Calculated properties

Sc4BiSb3 [Pm-3m, cubic] by PBEsol => incompressibility 70 GPa
tetragonal titanium hydride, P = 12 GPa by LDA => incompressibility 205 GPa [observed: TiH2 (I4/mmm): bulk modulus 142 GPa (powder, synchrotron X-ray diffraction to 90 GPa)]
TiHfCN [P3m1, trigonal] by PBEsol => incompressibility 258 GPa
AlB2-type niobium diboride [P6/mmm, hexagonal] by PET-OMAD-S (machine-learned potential) => incompressibility 253 GPa
ordered Hf0.5Zr0.5N [P4/nmm, tetragonal] by SevenNet-0 (machine-learned potential) => incompressibility 269 GPa
LiBeP [P4/nmm] by PBEsol => incompressibility 65 GPa
CsCl (cesium chloride) [R-3m, rhombohedral] by PBEsol => incompressibility 19 GPa [observed: CsCl (CsCl structure, Pm-3m): bulk modulus 18 GPa (298 K, adiabatic)]
RuTe2 [Pa-3] by PBEsol => incompressibility 131 GPa
ordered SrTe0.5Se0.5 [P4/mmm, tetragonal] by PBEsol => incompressibility 40 GPa
V3Co [Pm-3n, cubic] by PBEsol => incompressibility 232 GPa
Li2CN2 (lithium cyanamide) [I4/mmm, tetragonal], [001] axis strained uniaxially by +1% by PBEsol => incompressibility 51 GPa
RuCoSi2 [P4/mmm, tetragonal], keeping the RuCoAl2 lattice by PBE => incompressibility 160 GPa